Calculated properties

Within r2SCAN+rVV10, Cs3Ni2I7 in I4/mmm is found to have a largest atomic moment of 1.35 μB, a magnetisation of 0.00 T and a lead of parallel spins over the best other order of -203 meV per magnetic atom.
Within DFT (r2SCAN), UTa4C2N3 in P63mc is found to have a largest atomic moment of 1.79 μB, a magnetisation of 0.00 T, a size of the spin polarisation at Fermi level of 0.0 % and a lead of parallel spins over the best other order of -13.5 meV per magnetic atom.
La2MgAg2 in P4/mbm was studied in DFT (r2SCAN), where its volume equals 27.8 Å³/atom.
Ca3Ir(CN)3 in P63/m was studied in DFT (r2SCAN), where its magnetic moment equals 0.00 μB/atom.
Mn4Nb2O13 in C2/m was studied in DFT (r2SCAN), where its density equals 4.49 g/cm³, its energy above competing phases equals 146 meV/atom and its cohesive energy equals 5.49 eV/atom.
Within HSEsol, K2TeCl6 in P21/c is found to have a volume of 29.7 Å³/atom. In the lab, K2TeCl6 (Fm-3m) shows a volume of 28.96 Å³/atom (diffraction).
Within DFT (r2SCAN), Sc2SeS2 in Immm is found to have a density of 3.39 g/cm³, an energy above competing phases of 13 meV/atom and a cohesive energy of 5.41 eV/atom.
Within DFT (r2SCAN), CuScSe2 in P3m1 is found to have a magnetic moment of 0.00 μB/atom.
Li2B2S5 in Cmcm was studied in hybrid DFT (HSE06), where its computed least direct gap equals 3.50 eV.
Mg4CoO5 in I4/m was studied in r2SCAN+U, where its magnetic moment equals 0.00 μB/atom.
Within DFT (r2SCAN), EuTiSbO6 in P312 (remark: the magnetic order is undecided) is found to have a magnetic moment of 0.67 μB/atom.
Within DFT (r2SCAN), cubic perovskite AgZnF3 is found to have a density of 6.04 g/cm³, an energy above competing phases of 33 meV/atom and a cohesive energy of 3.39 eV/atom.
LaCuGa3 in I4mm was studied in DFT (r2SCAN), where its volume equals 19.1 Å³/atom. When LaCuGa3 (I4mm) is measured, the volume is 19.17 Å³/atom (293 K, diffraction).
Within GW (G0W0 from r2SCAN), rhombohedral yttrium oxyfluoride in R-3m (start: r²SCAN) is found to have a computed band gap of 7.56 eV. Experimentally, it has a band gap of 7.2 eV (powder).
Within DFT (r2SCAN), Gd2ReC2 in Pnma is found to have a volume of 17.1 Å³/atom.
Within r2SCAN+rVV10, double perovskite Ba2YBiO6 in Fm-3m is found to have a volume of 15.8 Å³/atom. When it is measured, the volume is 15.73 Å³/atom (diffraction).
thulium orthoferrite in Pnma was studied in hybrid DFT (HSE06), where its formation energy equals -2.79 eV/atom.
Within DFT (r2SCAN), ScAuSi in F-43m is found to have a density of 7.68 g/cm³, an energy above competing phases of 67 meV/atom and a cohesive energy of 4.78 eV/atom.
Within DFT (PBE), NaCa3NbN4 in P-1 (no spin) is found to have a volume of 16.3 Å³/atom.
KLiS in P4/nmm was studied in DFT (PBE), where its formation energy equals -1.24 eV/atom.
Cs3CrO4F in I4/mcm was studied in DFT (r2SCAN), where its density equals 4.49 g/cm³, its energy above competing phases equals -7 meV/atom and its cohesive energy equals 4.30 eV/atom.
Within r2SCAN+rVV10, RbMn2AlO6 in P1 is found to have a volume of 13.9 Å³/atom.
Within a study of an altermagnet's splitting in HSE06 (with r2SCAN's k-mesh correction), vanadium oxydifluoride in Cc is found to have a mean altermagnetic splitting in HSE06 of 0.007 eV.
PbBiO2F in Pm was studied in DFT (r2SCAN), where its volume equals 18.3 Å³/atom.
Within DFT (r2SCAN), K3Ca2U3S8 in R-3m is found to have a density of 4.64 g/cm³, an energy above competing phases of 33 meV/atom, a cohesive energy of 4.86 eV/atom and a states at Fermi level of 0.05 per eV per atom.
Within PBE0, Ba2Mg(CO3)2(C2O4) in P-1 is found to have a magnetic moment of 0.00 μB/atom.
Within r2SCAN+U+rVV10, Fe2NBr3 in C2/m is found to have a density of 3.97 g/cm³.
Within r2SCAN+U, NiCr2TcO6 in R3 is found to have a magnetic moment of 0.00 μB/atom.
silver iodide in Fm-3m was studied in DFT (r2SCAN), where its electronic permittivity by r2SCAN equals 6.45. In experiments on AgI (phase not stated), the electronic permittivity is 4.9 (optical dielectric constant).
NaGe2MoO6 in C2/c was studied in r2SCAN+rVV10, where its largest atomic moment equals 1.66 μB and its magnetisation equals 0.29 T.
Within DFT (r2SCAN), CaIr2Be2 in P4/nmm is found to have a volume of 14.7 Å³/atom.
K4Ag2Te in R-3m was studied in hybrid DFT (HSE06), where its magnetic moment equals 0.00 μB/atom.